{"compound": "FeCu2In4", "space_group": "#139", "method": "r2SCAN meta-GGA", "remark": "not the ground state", "density [g/cm³]": 8.311, "mean distance to the nearest neighbour [Å]": 2.727, "lattice constant a [Å]": 4.494, "lattice constant c [Å]": 12.71, "mean distance from the In site to its 11 nearest neighbours [Å]": 2.941}
{"compound": "ordered PtS1.75Te0.25", "space_group": "#160", "system": "lattice parameters set to Mo4S7Te values", "method": "r2SCAN meta-GGA", "theoretical smallest direct gap [eV]": 0.664}
{"compound": "Li2InGaS4", "space_group": "#82", "system": "at a pressure of 8 GPa", "method": "DFT (PBEsol)", "theoretical band gap [eV]": 2.9}
{"compound": "La4LuSc3O12", "space_group": "#2", "method": "DFT-LDA", "remark": "doubtful: it includes the strain energy of another functional's geometry", "energy of mixing from LaLuO3 and LaScO3 in the Pnma structure [meV/atom]": 6.340}
{"compound": "KY2NbO6", "space_group": "#12", "method": "HSE06 hybrid DFT", "density [g/cm³]": 4.845, "mean distance to the nearest neighbour [Å]": 2.072, "lattice constant a [Å]": 12.25, "lattice constant b [Å]": 5.551, "lattice constant c [Å]": 8.504, "β of the conventional cell [°]": 105.8}
{"compound": "Be2Si2P3Sb", "space_group": "#5", "method": "MACE-MPA-0 (machine-learned potential)", "volume [Å³ per atom]": 19}
{"compound": "BaHfSb2O8", "space_group": "#164", "method": "PBEsol+D3(BJ)", "mean electron effective mass [electron masses]": 0.42}
{"compound": "NiZnAl", "space_group": "Imma", "method": "PET-OMat-S (machine-learned potential)", "volume [Å³ per atom]": 15}
{"compound": "Zr4PdPt", "space_group": "#123", "method": "LDA (VWN)+SOC", "density of states within about 0.2 eV of the Fermi level [states/eV per atom]": 0.625}
{"compound": "AgCdAsS4", "space_group": "#82", "method": "BEEF-vdW", "lowest optical phonon at the zone centre (negative if imaginary) [cm⁻¹]": 46.24}
{"compound": "TaPt2", "space_group": "#71", "method": "r2SCAN meta-GGA", "volume [Å³ per atom]": 16, "measured": "TaPt2 (Cmcm): volume = 15.90 Å³/atom (diffraction)"}
{"compound": "BaSrMo2O8", "space_group": "#119", "method": "PET-MAD-S 1.6 (machine-learned potential)", "volume [Å³ per atom]": 18}
{"compound": "La2ScCu", "space_group": "#99", "method": "DFT-LDA", "remark": "doubtful", "density of states within about 0.2 eV of the Fermi level [states/eV per atom]": 1.323}
{"compound": "NbVW", "space_group": "#164", "system": "shear strain of +1.8% between the [0001] and [1-100] directions", "method": "HSE06 hybrid DFT", "theoretical band gap [eV]": 0.0}
{"compound": "ScAgGa", "space_group": "#187", "system": "[1-100] axis strained uniaxially by +0.75%", "method": "HISS", "lowest optical phonon at the zone centre (negative if imaginary) [cm⁻¹]": 96.54}
{"compound": "Ru2As3Bi", "space_group": "Pm", "method": "HSEsol", "theoretical band gap [eV]": 0.4}
{"compound": "MoNi4", "space_group": "#87", "method": "DFT (PBEsol)", "formation energy [eV per atom]": -0.1}
{"compound": "ordered ZnSe0.8Te0.2", "space_group": "#119", "method": "DFT (PBEsol)", "lowest optical phonon at the zone centre (negative if imaginary) [cm⁻¹]": 45.87}
{"compound": "VGaFe2", "space_group": "P4/mmm", "system": "on the lattice of VGaRu2", "method": "DFT (PBEsol)", "largest spin moment on one atom [μB]": 0.000}
{"compound": "Sr2MgCu", "space_group": "P4mm", "system": "on the lattice of Sr2MgAg", "method": "r2SCAN+SOC", "remark": "doubtful", "mean Fermi velocity [10⁵ m/s]": 4.911}
{"compound": "Cs5HBr3F", "space_group": "#8", "method": "r2SCAN meta-GGA", "density [g/cm³]": 3.747, "mean distance to the nearest neighbour [Å]": 3.256, "lattice constant a [Å]": 16.30, "lattice constant b [Å]": 4.775, "lattice constant c [Å]": 12.01, "β of the conventional cell [°]": 118.7}
{"compound": "LaPt4Zn", "space_group": "#65", "method": "HSE06 hybrid DFT", "remark": "without LO-TO splitting", "highest zone-center phonon frequency [cm⁻¹]": 238}
{"compound": "NaCuInGaTe4", "space_group": "#82", "method": "PET-OMAD-S (machine-learned potential)", "elastic constant C44 [GPa]": 7.66, "Poisson's ratio (Hill average)": 0.397, "longitudinal speed of sound in a polycrystal [km/s]": 3.023, "transverse speed of sound in a polycrystal [km/s]": 1.249, "elastic Debye temperature [K]": 133.1}
{"compound": "L12 Fe3Ge", "system": "-3% strain along [111], no Poisson relaxation", "method": "SevenNet-0 (machine-learned potential)", "lowest optical phonon at the zone centre (negative if imaginary) [cm⁻¹]": 67.93}